Calculated properties

GW (G₀W₀@PBE) predicts that zinc-blende MgS has a theoretical smallest direct gap of 5.141 eV. In the lab, unstrained InPS4 (I-4) shows a volume of 23.87 Å³/atom (diffraction). SevenNet-0 (machine-learned potential) predicts that tetragonal InPS<sub>4</sub> in #82 (+2% biaxial strain in the (001) plane) has an average volume per atom of 26.0 A^3/atom.